P2NHF4 (P21/c): theory against experiment

Volume. Calculations give 13.73 Å³/atom with r2SCAN+rVV10. Experiment gives 15.32 Å³/atom (diffraction).